Calculations on BiSbTe$_2$Se$_2$ (Cm) with DFT (PBEsol) yield a β of the conventional cell of 110.5 °.
Calculations on the Y-Mn-Ru compound Y2MnRu2 (Immm) with r2SCAN+rVV10 yield a net magnetic moment of 0.68 μB per atom.
Calculations on Pb$_3$Ge$_5$ (R3m) with r2SCAN meta-GGA yield a density of 7.206 g/cm³, a mean distance to the nearest neighbour of 2.628 Å, a lattice constant a of 3.926 Å, a lattice constant c of 51.00 Å and a mean distance from the Pb site to its 4 nearest neighbours of 3.227 Å.
Calculations on cubic NbScPb$_2$O$_6$ (Fm$\bar{3}$m) with MS2 yield a formation energy of -2.36 eV per atom.
Calculations on PtPd7 (Cmmm) with DFT-LDA yield a density of states within about 0.2 eV of the Fermi level of 2.176 states/eV per atom.
Calculations on MnCuO$_2$ (P$\bar{1}$) with DFT (PBEsol) yield a density of 5.596 g/cm³, a mean distance to the nearest neighbour of 1.844 Å, a lattice constant a of 2.845 Å, a lattice constant b of 3.083 Å, a lattice constant c of 5.872 Å and a mean distance from the Cu site to its 2 nearest neighbours of 1.824 Å. In experiments on it, a = 5.575, b = 2.88, c = 5.893 Å (triclinic distorted delafossite, C-1 setting, 2 K, neutron powder diffraction, on the paper's own axes). In experiments on MnCuO2 (crednerite, C2/m), the density is 5.49 g/cm³ (calculated from cell).
Calculations on C5H5ClIAs (P21/m) with rVV10 (remark: doubtful) yield a mean electron effective mass of 1.72 electron masses.
Calculations on CdPb$_3$Se$_4$ (I4/mmm) (at 4 GPa) with M06-SX yield a calculated band gap of 0.43 eV.
Calculations on β-SnSe (+3% biaxial strain in the (001) plane, other dimensions held) with AK13 yield a mean electron effective mass of 0.28 electron masses.
Calculations on FeBe$_4$Ge (F$\bar{4}$3m) (on the lattice of Be4FeSi) with DFT-LDA yield a calculated band gap of 0.00 eV.
Calculations on Sc2IrCrO8 (Cmmm) with MS-B86bl yield a density of states within about 0.4 eV of the Fermi level of 0.375 states/eV per atom, a spin polarisation near the Fermi level of 39.97 % and a largest spin moment on one atom of 1.738 μB.
Calculations on TaNbW6S12Se4 (Imm2) with GFN1-xTB (tight binding) yield a density of states within about 0.4 eV of the Fermi level of 0.378 states/eV per atom.